Calculated properties

With r2SCAN+rVV10, we obtain for the (0001) surface of InGeS (P-3m1) a surface energy γ of 0.13 J m-2. With r2SCAN, we obtain for NaCoPtO4 (Pnma) a heat of formation of -1.16 eV per atom. With HSE06, we obtain for monoclinic NdO₂H (#4) (remark: 4f levels left out) a calculated band gap of 5.49 eV. With vdW-DF-cx, we obtain for rhombohedral OsRe₂ (#160) a magnetic moment per atom of 0.00 μ_B/atom. With r2SCAN, we obtain for Ta3Ir4Al (P4/mmm) a mean linear thermal expansion coefficient at room temperature within the full quasi-harmonic approximation (r2SCAN) of 7.7 10⁻⁶/K, a proportion of the positive part of the thermal expansion coefficient α at room temperature cancelled by phonons with Grüneisen parameter γ < 0, from the r2SCAN functional of 0.00 % and a thermal stress σ_th per kelvin on Si (α from r2SCAN) of 2.29 MPa/K. Calculations on orthorhombic CaGe₂O₅ (#55) with r2SCANh yield an ε_s of 9.8. Measurements on CaGe2O5 (phase not stated) find a static permittivity of 10.9 (ceramic, at 10 GHz). Calculations on cubic Sc₃LiO₃ (#221) with r2SCAN, from the optical spectrum yield a plasma frequency ω_p of the free electrons of 3.15 eV. Calculations on Na5Cd12In12 (I-43m) with r2SCAN yield a heat of formation of -0.11 eV per atom. Calculations on orthorhombic AlScN₂ (#33) with r2SCAN yield a piezoelectric d coefficient for hydrostatic loading of 13.8 pC/N, a lowest principal piezoelectric d coefficient (E ∥ polar axis) of -19.1 pC/N, a highest piezoelectric charge constant in shear of 50.7 pC/N and a max. thickness-shear k² of 40.0 %. Calculations on hexagonal Li₄O₃ (#187) with r2SCAN yield an average volume per atom of 8.0 Å^3/atom. With r2SCAN+rVV10, we obtain for rhombohedral Pb₂TeSe (#166) (temperature: 300) a lattice contribution to the c-axis thermal conductivity at room temperature from Boltzmann transport theory at the r2SCAN level of 1.26 W m⁻¹ K⁻¹. In experiments on PbTe0.5Se0.5 (alloy, Fm-3m), the thermal conductivity is 0.88 W/(m K) (295 K, less the electrons' part). Calculations on monoclinic PoSe₃(100) surface (#10) with r2SCAN+rVV10 yield a surface energy γ of 0.33 J m-2. Calculations on tetragonal Bi₄Na₉K₂Rb (#123) with r2SCAN+rVV10, quasi-harmonic to first order yield a r2SCAN-calculated average linear thermal expansivity at room temperature of 41.9 10⁻⁶/K, a mode-averaged Grüneisen parameter at room temperature calculated with the r²SCAN functional of 1.79 and a thermal pressure coefficient αK_T at room temperature calculated with r²SCAN of 2.43 MPa/K. With r2SCAN, we obtain for MgZn2P2 (P-3m1) a rigidity modulus of 44 GPa and a Young's modulus E of 111 GPa. Calculations on orthorhombic BeNiSi (#62) with r2SCAN yield a 300 K resistivity of 8-nm-wide square nanowires calculated with the r²SCAN functional of 39.1 μΩ·cm. Calculations on tetragonal SnGa₄Sb₂Te (#121) with HSE06 yield a calculated lowest direct bandgap of 0.79 eV. Calculations on MAX-phase GaNb₂C with PBEsol yield an average volume per atom of 14.2 Å^3/atom. Calculations on Ga2As2Te5 (P-3m1) with HSE06 yield a calculated band gap of 0.65 eV. With r2SCAN, we obtain for hexagonal ZnCuSi (#194) a calculated band gap of 0.00 eV. Calculations on tetragonal InIr₆HfB (#129) with r2SCAN yield a bulk modulus of 283 GPa. Calculations on monoclinic Ta₂Dy₂Pb₃CaO₁₂ (#7) with r2SCAN yield a heat of formation of -2.81 eV per atom. With r2SCAN, we obtain for tetragonal Al₆ZnTi (#123) (spin-orbit: if heavy) a phonon contribution to the resistivity at room temperature along the best-conducting axis of 14.04 μΩ·cm, a resistivity anisotropy ρ_max/ρ_min of 1.56, an electrical resistivity due to phonon scattering at 77 K in the Ziman approximation, using r2SCAN with any correction for spin-orbit interaction of 1.89 μΩ·cm, a temperature coefficient of the phonon-limited resistivity at room temperature (r2SCAN, with any spin-orbit correction) of 0.386 % per K, a Drude relaxation time at room temperature (r2SCAN, with any spin-orbit correction) of 8.6 fs and a plasma frequency (r2SCAN, with any SOC correction) of 5.99 eV. With r2SCAN, we obtain for Sc3BN (Imm2) (remark: the magnetic order is undecided) a magnetic moment per atom of 0.18 μ_B/atom. With r2SCAN, we obtain for PdPtP4 (P21/c) a rigidity modulus of 116 GPa and a Young's modulus E of 283 GPa. Calculations on orthorhombic B₂O₃ (#19) with HSE06+D3 yield a calculated lowest direct bandgap of 8.11 eV, a mass per unit volume of 1.85 g/cm3 and an energy above the convex hull of competing phases of 65 meV atom⁻¹. Experimentally, B2O3 (amorphous, vitreous) has a density of 1.8766 g/cm³ (273 K). Calculations on RhSiSe (P21/c) with Meep, on r2SCAN+rVV10 with the gap of HSE06 yield a wire-grid ER (365 nm) of 41.2 dB and a transmittance of the wire-grid polarizer at 365 nm of 58 %. Calculations on monoclinic Sn₃Ir₂La₄Ge₂ (#12) with Ziman's formula (on r2SCAN's electron-phonon coupling, with PBEsol's spin-orbit correction) yield a temperature coefficient of the phonon-limited resistivity at room temperature (r2SCAN, with any spin-orbit correction) of 0.339 % per K. With r2SCAN, we obtain for cubic CuSc₂Li (#216) an average volume per atom of 17.4 Å^3/atom. With r2SCAN+U, we obtain for Bi3Fe5O12 (R3c) a heat of formation of -1.50 eV per atom. Calculations on double perovskite ReSr₂LiO₆ (#87) (gap: HSE06, wavelength: 267, period: 108, width: 32, height: 161) with r2SCAN with the gap of HSE06, with independent particles yield an optical constant n of the film at a wavelength of 267 nm of 2.43 and a k (film, λ = 267 nm) of 1.41. Calculations on Bi13O20 (I23) with r2SCAN yield a bulk modulus of 57 GPa. With Boltzmann equation in PET-MAD, on a structure that the potential relaxed and DFT didn't, we obtain for tetragonal SnMgAg₂Te₄ (#121) (temperature: 300) an average κ_L at room temperature (MLIP, BTE) of 1.52 W m⁻¹ K⁻¹, a highest principal lattice thermal conductivity at room temperature from the Peierls–Boltzmann equation with a machine-learned force field of 1.59 W m⁻¹ K⁻¹, a MLIP-BTE phonon thermal conductivity at room temperature, minimised over all directions of 1.38 W m⁻¹ K⁻¹, a ratio of maximum to minimum directional lattice thermal conductivity at room temperature from the Boltzmann transport equation with a machine learning interatomic potential of 1.15, a MLIP-BTE average κ_lat at room temperature with no isotope scattering of 1.54 W m⁻¹ K⁻¹ and a phonon ⟨Γ/ω⟩ at room temperature (MLIP, BTE) of 3.52 %.